Q: What does DFT (r2SCAN) give for a sheet of Sc2Ge2S5 (P-3m1) (1 layer)?
A: The calculated direct band gap is 1.207 eV.

Task: estimate the RPBE+D3 result for a (100)-oriented slab of CsCNS (slab thickness of about 8 Å).
Answer: calculated direct band gap 4.044 eV

Q: What does rev-vdW-DF2 give for a freestanding sheet of NbS₂Cl₂ (C2/m) (1-layer slab)?
A: The calculated direct band gap is 1.613 eV.

Q: What does hybrid DFT (HSE06) give for ordered Cd₀.₅Zn₀.₅S (P6₃mc)?
A: The calculated direct band gap is 2.411 eV.

Task: estimate the DFT-PBEsol result for the (112̄0) face of wurtzite CdS (slab thickness = 8.3 Å).
Answer: calculated direct band gap 1.870 eV
As measured, bulk CdS (P63mc) has a band gap of 2.5 eV (298 K).

Task: estimate the HSE06@PBE result for a freestanding sheet of Sb₂S₃ (P3̄m1) (2-layer slab).
Answer: calculated direct band gap 0.958 eV
In experiments on bulk Sb2S3 (Pnma), the smallest direct gap is 1.72 eV (single crystal, optical absorption).

Q: What does LAK give for the (112̄0) face of ordered PbS₀.₅Te₀.₅ (R3̄m) (slab thickness = 8.9 Å)?
A: The calculated direct band gap is 1.634 eV.

Q: What does HSEsol give for ScAlN2 (R3m)?
A: The calculated direct band gap is 4.399 eV.

Q: What does SCAN give for a sheet of WMoS2Te2 (Cm) (2 layers)?
A: The calculated direct band gap is 1.339 eV.

Task: estimate the HSE06@PBE result for the (111) face of C (Fd3̄m) (film thickness: 18.6 Å, termination: H).
Answer: calculated direct band gap 3.265 eV
When bulk C (diamond, Fd-3m) is measured, the smallest direct gap is 7.4 eV (300 K).

Q: What does DFT-PBEsol give for the (11-20) surface of Pb5S4Se (R-3m) (8.4 Å film)?
A: The calculated direct band gap is 1.255 eV.

Q: What does HSE06@PBE give for the (11-20) surface of MgCdTe2 (R3m) (4.6 Å film)?
A: The calculated direct band gap is 3.048 eV.

Task: estimate the GLLB-SC result for a freestanding sheet of Hf₃ZrSSe₇ (Cm) (2-layer slab).
Answer: calculated direct band gap 1.123 eV

Q: What does GLLB-SC give for a (110)-oriented slab of InP (about 8 Å thick, with antimony in place of the outermost phosphorus)?
A: The calculated direct band gap is 1.290 eV.

Task: estimate the DFT (LDA) result for the (001) surface of Si (Ia-3) (6.7 Å film, hydrogen-capped).
Answer: calculated direct band gap 1.116 eV
As measured, bulk Si (Ia-3) has a band gap of 0.03 eV (far-infrared transmission).

Task: estimate the PBE0@PBE result for the (100) face of ordered Sr₀.₅Ca₀.₅H₂ (Pmn2₁) (slab thickness = 7.5 Å).
Answer: calculated direct band gap 4.851 eV

Q: What does hybrid DFT (HSE06) give for the (101̄0) face of wurtzite LiI (slab thickness = 7.9 Å)?
A: The calculated direct band gap is 5.445 eV.
Measurements on LiI (P63mc) find an optical gap of 6.12 eV (film, exciton spectrum).

Task: estimate the HSE06@PBE result for a sheet of epsilon-GaTe (P-6m2) (1 layer).
Answer: calculated direct band gap 2.635 eV
Measurements on GaTe (P63/mmc) find a smallest direct gap of 1.45 eV (film, optical transmission).

Task: estimate the DFT-PBEsol result for the (100) face of ordered Ga₀.₈Al₀.₂As (Imm2) (slab thickness = 4.0 Å).
Answer: calculated direct band gap 1.623 eV
As measured, Ga0.8Al0.2As (alloy, F-43m) has a band gap of 1.7 eV (film, host layers of quantum well solar cell).

Q: What does HSE06@PBE give for the (101̄0) face of Al₅InN₆ (P31m) (slab thickness = 4.8 Å)?
A: The calculated direct band gap is 2.827 eV.

Task: estimate the DFT-PBE result for ordered Ga₀.₅Al₀.₅Sb (Cm).
Answer: calculated direct band gap 0.444 eV

Q: What does DFT-PBEsol give for beta-Sn₃N₄ (remark: doubtful: the gap is so narrow that the bands may be crossed or inverted)?
A: The calculated direct band gap is 0.122 eV.
Experiment gives Sn3N4 (Fd-3m) a band gap of 1.6 eV (powder, soft X-ray absorption and emission spectroscopy).

Q: What does PBEsol+D3 give for the (0001) surface of alpha-quartz SiO2 (P3221) (9.1 Å film)?
A: The calculated direct band gap is 3.931 eV.
Experimentally, bulk SiO2 (P42/mnm) has an optical gap of 8.75 eV (single crystal, 290 K, optical absorption threshold).

Q: What does DFT-PBEsol give for the (112̄0) face of ordered Hg₀.₅Zn₀.₅O (P3m1) (slab thickness = 8.3 Å)?
A: The calculated direct band gap is 0.994 eV.